First-principles data

[r²SCAN] MgZnAl2 in I-4m2: ΔHf = 0.02 eV atom⁻¹
[r2SCAN+rVV10 shifted to the HSE06 gap] Sr4NpN4 in #12: long-wavelength index of refraction = 3.23, ε_inf = 10.4, refractive index n (λ = 589 nm) = 2.33, birefringence Δn at long wavelengths = 0.752, Δn(589 nm) = 1.105, lowest photon energy with direct absorption coefficient α_dir ≥ 1 μm⁻¹ = 0.77 eV
[r²SCAN] Zr2GaC in #166: zz component of the Zr electric-field-gradient tensor in its principal axis system = 3.67 ×10²¹ V/m², electric field gradient asymmetry η at the zirconium nucleus = 0.00, Zr quadrupolar coupling magnitude = 15.6 MHz, highest pure quadrupole resonance frequency of zirconium = 4.69 MHz, zz component of the Ga electric-field-gradient tensor in its principal axis system = -17.6 ×10²¹ V/m², electric field gradient asymmetry η at the gallium nucleus = 0.00
[r²SCAN] ZrTi6Mo2 in P-3m1: shortest Ti–Mo distance = 2.53 angstrom, smallest titanium–titanium separation d_min = 2.69 angstrom, shortest Zr–Ti distance = 2.91 angstrom
[r2SCAN+U] Li5NiOF5 in #123: electron mass m* in the basal (ab) plane = 16 mₑ
[r²SCAN] AgRhS2 in P63/mmc: calculated min. direct gap = 1.16 eV
[r²SCAN] CaIr5P2 in Immm: N(EF) with SOC = 0.48 per eV per atom, cohesive energy with SOC = 5.67 eV atom⁻¹
[r²SCAN] Sc2RhGa in #123: zz component of the Ga electric-field-gradient tensor in its principal axis system = -0.05 ×10²¹ V/m², electric field gradient asymmetry η at the gallium nucleus = 0.00, Ga quadrupolar coupling magnitude = 0.212 MHz, highest pure quadrupole resonance frequency of gallium = 0.106 MHz
[HSE06] CdZnTe2 in P3m1: calculated bandgap = 1.69 eV
[r²SCAN] Sr8Au3In4N5 in #71: per-atom electron population of the occupied Au(5d) states = 9.3, occupied Au 5d band centre relative to EF = -5.17 eV, per-atom electron population of the occupied In(5s) states = 1.4, occupied In 5s band centre relative to EF = -4.87 eV, per-atom electron population of the occupied In(5p) states = 2.2, occupied In 5p band centre relative to EF = -2.15 eV
[r2SCAN+U] Mn12O7F17 in P1: electron effective mass along [1−10] = 4.0 mₑ
[r2SCAN+rVV10] cubic RuO4: bulk modulus K = 17 GPa
[r²SCAN] Sr3Au2Al9 in #71: worst-axis resistivity scaling figure of merit ρ0 × λ = 25.0 ×10⁻¹⁶ Ω m²
[r2SCAN + spin-orbit coupling] C16H12Br2N4O in Fdd2: VB spin splitting = 3 meV, conduction-band spin splitting Δc = 0.00 meV
[r²SCAN] CaY2Pd in #123: net magnetization = 0.00 μ_B/atom
[r2SCAN shifted to the HSE06 gap] LiBiMgF6 in P-31c: ordinary refractive index at 589 nm = 1.60, refractive index along the c axis at 589 nm = 1.61
[r²SCAN] SrAuZn3 in #107: plasma energy = 5.74 eV, root mean square (RMS) electron velocity on the Fermi surface = 7.10 ×10⁵ m/s, electrical resistivity times electron MFP = 11.6 ×10⁻¹⁶ Ω m², min. plasma freq. = 4.60 eV, ωp,max = 6.24 eV, ρλ product along the best axis = 9.60 ×10⁻¹⁶ Ω m²
[r²SCAN] Pd2CuGe4 in #166: Pd 4d PDOS at EF (states/eV/Pd atom) = 0.21, Cu 3d PDOS at EF (states/eV/Cu atom) = 0.14, Ge 4s PDOS at EF (states/eV/Ge atom) = 0.081, Ge 4p PDOS at EF (states/eV/Ge atom) = 0.33
[r²SCAN] Ag2Cr2RhS6 in #12: per-atom electron population of the occupied Ag(4d) states = 9.8, occupied Ag 4d band centre relative to EF = -3.60 eV, per-atom electron population of the occupied Cr(3d) states = 4.7, occupied Cr 3d band centre relative to EF = -2.39 eV, per-atom electron population of the occupied Rh(4d) states = 7.8, occupied Rh 4d band centre relative to EF = -2.61 eV
[r2SCAN+rVV10] Tl2TcI4Cl2 in #12: electron effective mass mn* (density of states) = 1.2 mₑ, conduction band effective density of states Nc at 300 K = 3.1e+19 cm^-3, energy offset of the next same-spin conduction band = 0.36 eV, hole effective mass = 0.88 mₑ, mdh* = 1.6 mₑ, effective density of states in the valence band at 300 K = 5.3e+19 cm^-3
[r2SCAN+rVV10] C4H2O4N2 in #14: volume per atom = 9.4 Å³ per atom; vs expt.: volume = 10.12 Å³/atom (293 K, diffraction)
[r2SCAN+U] beta-Co2As2O7 in #12: Néel temperature TN = 25 K, T_MFA = 37 K, paramagnetic Curie temperature θp = -39 K, magnon bandwidth = 6.4 meV, maximum magnon propagation speed = 2.7 km s⁻¹, lowest magnon propagation speed = 1.8 km s⁻¹
[HSE06] InBr2F in C2/m: calculated min. direct gap = 4.08 eV, calculated band-gap energy (incl. SOC) = 3.88 eV
[r²SCAN] Hf3TiAs4 in #156: CIE L* = 74, a* value = 2, CIELAB yellow-blue coordinate b* = 8, chroma (C*ab) = 9
[r2SCAN shifted to the HSE06 gap + spin-orbit coupling] Tl2BaSe2 in #166: ordinary refractive index at 589 nm = 3.43, refractive index along the c axis at 589 nm = 3.32
[r²SCAN] RhSn3 in #64: DOS(EF) = 0.29 per eV per atom
[r²SCAN] SrCaGa2Al2 in #164: net magnetization = 0.02 μ_B/atom
[r2SCAN+rVV10 shifted to the HSE06 gap] Cs2MgBe2Se4 in #12: lowest photon energy with direct absorption coefficient α_dir ≥ 1 μm⁻¹ = 3.89 eV, calculated blueshift of the absorption onset from the bandgap = 0.54 eV, lowest photon energy with direct absorption coefficient α_dir ≥ 10 μm⁻¹ = 4.45 eV, 589 nm absorption coefficient due to k-conserving transitions = 0.00 per μm, ideal solar cell efficiency for a 0.5 μm thick absorber with direct absorption only = 0.5 %
[r2SCAN+rVV10] MgRh2Bi4 in #166: ε1 at 633 nm = -7.0, imaginary relative permittivity (2nk) at 633 nm = 20
[r2SCAN+rVV10] BaAg8Te6 in #148: per-atom electron population of the occupied Ag(4d) states = 9.9, occupied Ag 4d band centre relative to EF = -4.16 eV, per-atom electron population of the occupied Ba(5p) states = 6.0, occupied Ba 5p band centre relative to EF = -13.15 eV, per-atom electron population of the occupied Te(5s) states = 1.9, occupied Te 5s band centre relative to EF = -10.88 eV
[r²SCAN] Mo2GaB in #194: DOS(EF) = 0.48 per eV per atom
[r²SCAN] SrHfPt in #129: CIE L* = 75, a* value = -5, CIELAB yellow-blue coordinate b* = 19, chroma (C*ab) = 20